Computed values

| crystal | space group | case | method | remark | result | measured |
|---|---|---|---|---|---|---|
| calcite-type BGaO3 | R-3c | -2.4% biaxial strain parallel to (0001) | PBEsol | doubtful | hole effective mass mh* harmonically averaged over directions 1.693 mₑ | - |
| L10 AuCu | - | - | PBEsol | - | bulk modulus B 171 GPa | AuCu (alloy, Fm-3m): bulk modulus = 163 GPa ((C11+2C12)/3 from measured elastic constants) |
| BaLaO6Zr2 | Fm-3m | - | SevenNet-0 (machine-learned potential) | without LO-TO splitting | highest-frequency Γ mode without LO–TO splitting 734 cm-1 | - |
| PbSb2O6-type O6Sb2Sr | P-31m | - | r2SCAN | without LO-TO splitting | highest-frequency Γ mode without LO–TO splitting 666 cm-1 | - |
| CoGe3Hf3Pd2 | Amm2 | in the Ti3CoPd2Ge3 lattice | r2SCAN | - | calculated band gap 0.00 eV | - |
| Ag3Cu3Sn2 | Amm2 | -0.8% biaxial strain parallel to (001) | PBEsol | - | unit cell dimension a 4.421 angstrom; b lattice parameter 5.744 angstrom; lattice parameter c 10.15 angstrom; mass per unit volume 9.689 g/cc; average nearest-neighbor distance ⟨dNN⟩ 2.711 angstrom; shortest Ag nearest-neighbour distance 2.731 angstrom | - |
| AuFeOS | R3m | -1.2% biaxial strain parallel to (0001) | rev-vdW-DF2 | - | volume per atom 14.6 Å³ per atom | - |
| As2Se3 | - | 2D form | PET-MAD-S 1.6 (machine-learned potential) | doubtful: it relaxed to a cell whose proportions differ from the given one's by over 8%; without LO-TO splitting | highest-frequency Γ mode without LO–TO splitting 285 cm-1 | - |
| ordered W0.875Mo0.125 | C2/m | +1% biaxial strain parallel to (001) | GFN1-xTB (tight binding) | - | volume per atom 17.4 Å³ per atom | - |
| rock-salt HfN | Fm-3m | - | PBEsol | - | elastic constant C44 120.4 GPa; VRH Poisson's ratio 0.258; longitudinal sound speed in the polycrystalline material 6.007 km s⁻¹; transverse acoustic velocity vT in polycrystalline form 3.430 km s⁻¹; Debye temperature from elastic constants 504.2 K | C44 = 150 GPa (rock salt), Poisson's ratio = 0.25 (cubic), Debye temperature = 291 K (NaCl type, 298 K, diffraction, X-ray Debye-Waller factors) |
| ordered Mg0.5Hg0.5O | P3m1 | - | PET-OMat-S (machine-learned potential) | - | lowest zone-centre optic mode frequency (negative when imaginary) 57.39 cm-1 | - |
| PbSi2 | P3m1 | in the SnSi2 lattice | PBE | - | average nearest-neighbor distance ⟨dNN⟩ 2.481 angstrom; mean distance d_avg of the 4 nearest atoms from the Pb site 2.602 angstrom | - |
| Al3CoNd3Pr5 | P6_3mc | - | PBE | - | E_form -0.20 eV per atom | - |
| BaGeO3 | P63mc | - | rigid-ion Morse (force field) | doubtful; without LO-TO splitting | highest-frequency Γ mode without LO–TO splitting 899 cm-1 | - |
| AlV | P-6m2 | +4.5% biaxial strain parallel to (0001) | WC | - | mean density of states in a window of roughly ±0.2 eV centred on EF 0.773 states/eV per atom; average vF 3.520 10⁵ m/s | - |
| AlFeO6Sc2 | P4/mmm | 12 GPa | PBE+U | - | mean density of states in a window of roughly ±0.2 eV centred on EF 0.269 states/eV per atom; spin polarization near the Fermi level -43.06 %; largest single-site spin moment (m_max) 2.924 μB | - |
| CdCo3N | Pm-3m | moments aligned ferromagnetically | LDA | - | mean density of states in a window of roughly ±0.4 eV centred on EF 1.150 states/eV per atom; spin polarization near the Fermi level -29.47 %; largest single-site spin moment (m_max) 0.772 μB | - |
| AlLi2Pd | F-43m | - | PBEsol | doubtful | mean density of states in a window of roughly ±0.2 eV centred on EF 1.232 states/eV per atom; average vF 1.754 10⁵ m/s; isotropically averaged Drude plasma energy 3.429 eV; direction-averaged resistivity scaling figure of merit (ρ0λ) 9.334 10⁻¹⁶ Ω m² | - |
| AuFeOTe | Cmme | - | PBE | - | largest single-site spin moment (m_max) 3.168 μB | - |
| SnGe4SeTe4 | Cm | - | PET-OMAD-S (machine-learned potential) | - | bulk modulus B 38 GPa | - |
| C4Hf3Mo | R-3m | +2.25% biaxial strain parallel to (0001) | PBEsol | - | unit cell dimension a 3.276 angstrom; lattice parameter c 30.92 angstrom; mass per unit volume 11.78 g/cc; average nearest-neighbor distance ⟨dNN⟩ 2.279 angstrom; shortest Hf nearest-neighbour distance 2.304 angstrom; distance from Hf to its farthest first-shell neighbor 2.312 angstrom | - |
| O4SiTi | F-43m | - | PBEsol | - | calculated minimum direct band gap 4.326 eV | - |
| CuK5Se3 | P-62m | - | HSE06 | - | calculated band gap 1.62 eV | - |
| Ca2HN | P-6m2 | 6 GPa | LDA | - | calculated minimum direct band gap 1.471 eV | - |
| antifluorite Mg2Pb | - | 6 GPa | r2SCAN | doubtful: the gap is so narrow that the bands may be inverted | hole effective mass mh* harmonically averaged over directions 0.136 mₑ | Mg2Pb (Fm-3m) at ambient pressure: hole mass = 0.35 m_e |
| ordered Ge0.25Si0.75O2 | Immm | -1.5% biaxial strain parallel to (010) | PET-OMat-S (machine-learned potential) | - | E_strained − E_unstrained 8.546 meV per atom; mean in-plane stress σ∥ (positive = tensile) -11.19 GPa | - |
| willemite-II N4Si3 | - | [001], [110] shear strain component = +2.25% | r²SCAN+D4 | doubtful | electron effective mass m* 0.80 mₑ | N4Si3 (amorphous): electron mass = 0.5 m_e (film, approximate value) |
| MoCo2Ge | Fm-3m | - | PBE | doubtful | E_form 0.07 eV per atom | - |
| InAlO3 | R32 | - | r2SCAN | doubtful: it includes the strain energy of another functional's geometry | E_form -2.51 eV per atom | - |
| AlAs2CuPb | Pmmm | - | PBE | - | mean density of states in a window of roughly ±0.2 eV centred on EF 0.355 states/eV per atom | - |
| Ag2Se4SrZr | Cmm2 | - | r2SCAN | doubtful: it relaxed to a cell whose proportions differ from the given one's by over 8% | volume per atom 25.0 Å³ per atom | - |
| BP | P-6m2 | - | PET-OMat-S (machine-learned potential) | - | volume per atom 10.5 Å³ per atom | BP (F-43m): volume = 11.68 Å³/atom (diffraction) |